First-principles data

rhombohedral Sn₄As₃ [R3̄m, No. 166] / DFT (PBEsol) / volume 24.7 Å³/atom; vs experiment: volume 24.76 Å³/atom (diffraction)
AlInGa4N6 [Cm], +2.25% shear strain between [100] and [010] / AM05 / calculated band gap 1.53 eV
Si5GeN8 [Pm], +2% biaxial strain in the (001) plane / DFT (PBE) (remark: doubtful) / energy relative to the unstrained cell 11.31 meV/atom
tetragonal AsSi₂TaO₈ [I4̄m2, No. 119] / DFT (PBE) / formation energy -2.29 eV/atom